DFT results

Q: What does r2SCAN+D4 give for HfONH (space group Pnma)?
A: The average volume per atom is 10.7 Å^3/atom.

Q: What does PBEsol+DMFT at 600 K with a fixed double counting, paramagnetic give for cobalt titanium sulfide (CoTi2S4) (space group Fd-3m) (double counting: fixed, kelvin: 600)?
A: The gap in the paramagnetic DMFT spectral function is 0.0 eV, the DMFT mass enhancement 1/Z is 4.5, the Sommerfeld constant per formula unit calculated within DMFT is 124.3 mJ/(mol K²), the largest long-time local moment (z component, paramagnetic DMFT) is 1.7 Bohr magnetons and the maximum DMFT instantaneous local moment √⟨m_z²⟩ is 1.96 Bohr magnetons.

Q: What does an independent-particle absorption spectrum (r2SCAN, shifted to HSE06's gap) give for Lu2SbSe3I3 (space group Cm) (gap: HSE06, wavelength: 589, thickness: 500)?
A: The Abbe's number is 5.3.

Task: estimate the r²SCAN result for intermetallic PdIn (space group Fm-3m).
Answer: heat of formation -0.32 eV per atom
When PdIn (Pm-3m) is measured, the formation enthalpy is -122.8 kJ/mol, or -0.6364 eV/atom (powder, 320 K, liquid-tin solution calorimetry).

Task: estimate the r²SCAN result for NaPd3H6 (space group Cmmm).
Answer: theoretical density 6.56 g/cm3, E_compound − E_competing phases 52 meV atom⁻¹, E_coh 2.87 eV per atom and DOS at E_F 0.15 per eV per atom

Task: estimate the HSE result for NaSrP (space group P-62m).
Answer: calculated band gap 2.00 eV

Q: What does r2SCAN+rVV10 give for cesium indium oxide (CsInO2) (space group R-3m)?
A: The incompressibility is 100 GPa.

Task: estimate the HSE06 with spin-orbit coupling result for Ge4P3H7 (space group R3).
Answer: calculated band gap 3.89 eV

Q: What does r2SCAN+rVV10 give for NaLiCo2O4 (space group P63/mmc)?
A: The net magnetic moment μ is 0.00 Bohr magnetons per atom.

Q: What does r²SCAN give for silver zinc aluminum telluride (AgZn2AlTe4) (space group I-42m)?
A: The incompressibility is 49 GPa.

Task: estimate the r2SCAN+rVV10 result for rock-salt TlCl (space group Fm-3m).
Answer: Tl s character of the valence band edge 38 %

Task: estimate the a study of an altermagnet's splitting in HSE06 (with r2SCAN+rVV10's k-mesh correction) result for Mn2PN3 (space group Cmc21) (remark: from a coarse k-mesh).
Answer: average altermagnetic spin splitting (HSE06) 0.054 eV

Task: estimate the GGA-PBE result for potassium trifluorochromate(II) (KCrF3) (space group P3121).
Answer: net magnetic moment μ 0.80 Bohr magnetons per atom

Q: What does r2SCAN+rVV10 give for Cr2O4(IO3) (space group P1) (remark: the magnetic order is undecided)?
A: The site magnetic moment (max.) is 2.25 Bohr magnetons, the μ_0M is 0.24 T and the lowest energy among non-FM spin configurations, referenced to FM is 0.0 meV per magnetic atom.

Q: What does r²SCAN give for cobalt vanadium oxide (Co2V3O10) (space group C2/m)?
A: The theoretical density is 5.27 g/cm3, the E_compound − E_competing phases is 63 meV atom⁻¹, the E_coh is 5.54 eV per atom and the DOS at E_F is 0.25 per eV per atom.

Task: estimate the r2SCAN+rVV10 result for PdSe6Cl2 (space group P21/c).
Answer: theoretical density 4.64 g/cm3, E_compound − E_competing phases 7 meV atom⁻¹ and E_coh 2.86 eV per atom